* CaSnSeTe (Pmm2), on the lattice of SrSnSeTe: HSE06 theoretical bandgap energy 0.7 eV
* Sr2YNbO6 (C2/m): HSE06 theoretical bandgap energy 4.9 eV; vs measured: Sr2YNbO6 (P21/c): band gap 3.9 eV (powder, diffuse reflectance)
* BeCu$_{2}$SiS$_{4}$ (I-42m), +2% isotropic strain within the (100) plane: HSE06 theoretical bandgap energy 2.7 eV
* YNiGe (P4/nmm): HSE06 theoretical bandgap energy 0.0 eV